CdI2-type hafnium(IV) sulfide, +1% biaxial strain in the (0001) plane by LDA -> lowest optical phonon frequency at Γ (imaginary shown as negative) 153.5 cm⁻¹
KNaCu2Te2 (space group P-3m1) by PBEsol (remark: doubtful) -> ε(0) 12.4
Hf3TaN (space group Pm-3m) by MACE-MPA-0 (machine-learned potential) -> ΔEf -0.71 eV atom⁻¹
Nb3CuN (space group Pm-3m) by PBEsol (remark: without LO-TO splitting) -> highest phonon wavenumber at q = 0 (without LO–TO splitting) 692 cm⁻¹
Cu2AlBS4 (space group I-4) by HSE06 -> V/N 16.4 Å^3/atom
Ga2PAs (space group R-3m) by optB86b-vdW (remark: doubtful: it includes the strain energy of another functional's geometry) -> ΔEf -0.21 eV atom⁻¹
Lu6SeS12 (space group R-3) by r²SCAN+SOC (remark: doubtful) -> electronic DOS in a window of about ±0.4 eV centered on the Fermi energy 0.122 states/eV per atom
ScAgAu (space group I4mm) by RPA@PBEsol (remark: doubtful: it includes the strain energy of another functional's geometry) -> ΔEf -0.62 eV atom⁻¹
Hg3Cu (space group Pm-3m) by HSE06 -> V/N 20.3 Å^3/atom
RbAgTe (space group P4/nmm) by LDA -> V/N 30.0 Å^3/atom
Cs4AuAgAs2 (space group C2/m) by DD-RSH-CAM -> computed bandgap 1.94 eV
GaO (gallium(II) oxide) (space group Imm2) by r²SCAN+D3(BJ)-ATM -> ⟨ε∞⟩ 4.092, mean long-wavelength refractive index 2.023
Sr2AgAs (space group Fm-3m) by HSE03 -> computed minimum direct band gap 0.432 eV
Ag3AlGa2O6 (space group C2/m) by MACE-MPA-0 (machine-learned potential) -> lowest optical phonon frequency at Γ (imaginary shown as negative) 90.59 cm⁻¹
ZrAu5P (space group P4/mmm) by HSE06 -> lowest optical phonon frequency at Γ (imaginary shown as negative) -78.13 cm⁻¹
SrLaAu2P2 (space group P-3m1) by SOGGA -> ΔEf -0.98 eV atom⁻¹
Ca4IrRhAg2N2 (space group I4/mmm) by LDA -> V/N 17.9 Å^3/atom
NaCl-type cadmium monosulfide by MACE-MPA-0 (machine-learned potential) (remark: without LO-TO splitting) -> highest phonon wavenumber at q = 0 (without LO–TO splitting) 123 cm⁻¹; vs experiment: CdS (F-43m): highest zone-centre phonon = 246 cm⁻¹ (film, 4.1 nm, 100 K, in situ resonant Raman)
Y2AlInO6 (space group P21/c) by HSE06 -> computed minimum direct band gap 5.861 eV
V2CrS6 (space group P-31m) by r²SCAN+SOC -> net magnetization 0.45 Bohr magnetons per atom
Pd2Ni (space group I4/mmm) by BLYP -> computed bandgap 0.00 eV
LaZnN (space group P42/mmc), on the lattice of LaNiN by r2SCAN -> electronic DOS in a window of about ±0.2 eV centered on the Fermi energy 0.655 states/eV per atom, direction-averaged Drude plasma frequency 4.670 eV, free-carrier plasma energy in the ab plane 5.134 eV, c-axis Drude plasma frequency 3.566 eV, ⟨ρλ⟩ (orientational average) 11.61 10⁻¹⁶ Ω m², basal-plane ρλ 9.827 10⁻¹⁶ Ω m²
MgAg4Zn2Ga (space group P4/mmm) by HSE06 (remark: doubtful: it relaxed to a cell whose proportions differ from the given one's by over 8%) -> computed bandgap 0.00 eV
K2SnSeTe (space group P21/m) by PET-MAD-S 1.6 (machine-learned potential) -> ΔEf -0.99 eV atom⁻¹
Mn2AlGe (space group I4mm), -1% uniaxial strain along [110] by PBEsol -> V/N 13.1 Å^3/atom
TiW2C2 (space group Immm) by r2SCAN -> electronic DOS in a window of about ±0.2 eV centered on the Fermi energy 0.400 states/eV per atom, direction-averaged Drude plasma frequency 4.812 eV, ⟨ρλ⟩ (orientational average) 11.56 10⁻¹⁶ Ω m²
MgPb2SnTe4 (space group C2/m) by r2SCAN -> electron effective mass 0.21 m_0
Ir2Si3Ge (space group Pm) by PET-OMat-S (machine-learned potential) -> V/N 16.1 Å^3/atom
Sn4Te5Se3 (space group P3m1) by rVV10 -> crystallographic density Dx 6.163 g/cc, ⟨dNN⟩ 2.979 Å, unit-cell parameter a 8.638 Å, c 5.627 Å, mean separation ⟨d⟩ between tellurium and its 3 closest neighbors 3.102 Å
Ba2AuP (space group R3m) by r2SCAN -> ΔEf -1.03 eV atom⁻¹
tetragonal diplatinum silicide, +2% uniaxial strain along [001] by HSE06 -> V/N 15.5 Å^3/atom; vs experiment: unstrained Pt2Si (I4/mmm): volume = 15.49 Å³/atom (diffraction)
NiCu2Sn2 (space group P-6m2) by HSE06 -> lowest optical phonon frequency at Γ (imaginary shown as negative) 87.28 cm⁻¹